Ge4 Ni1 Pd1 Pt2 in Pm, monoclinic (-3% uniaxial strain parallel to [001]) was studied in PET-OMat-S (machine-learned potential), where its cell volume per atom equals 15.9 Å³ per atom.

Within r2SCAN, Cd1 Hg3 S2 Se2 in P3m1, trigonal (P = 8 GPa) is found to have a cell volume per atom of 24.6 Å³ per atom.

B6 In1 N7 in Fmm2, orthorhombic was studied in PET-OMat-S+D3(BJ) (machine-learned potential), where its cell volume per atom equals 9.7 Å³ per atom.

NaFeO2 in C2/m (+0.8% biaxial strain in the (100) plane) was studied in PBE, where its cell volume per atom equals 11.0 Å³ per atom. Experiment gives unstrained NaFeO2 (Pna21) a volume of 13.60 Å³/atom (diffraction).

Within rigid-ion Morse (force field), Ca1 O1 ((001)-plane biaxial strain: +3%) is found to have a cell volume per atom of 14.3 Å³ per atom. Measurements on unstrained Ca1 O1 (Fm-3m) find a volume of 13.91 Å³/atom (diffraction).

gamma-HMnO2 in P21/c, monoclinic (P = 16 GPa) was studied in PBE+U, where its cell volume per atom equals 7.8 Å³ per atom. In experiments on HMnO2 (P21/c) at ambient pressure, the volume is 8.45 Å³/atom (diffraction).

Within LDA, ordered Sn0.5Ge0.5 in F-43m, cubic (P = 1.5 GPa) is found to have a cell volume per atom of 27.4 Å³ per atom.

Ge1 S1 Se1 in P3m1, trigonal (-0.5% uniaxial strain parallel to [1-100]) was studied in LDA, where its cell volume per atom equals 20.0 Å³ per atom.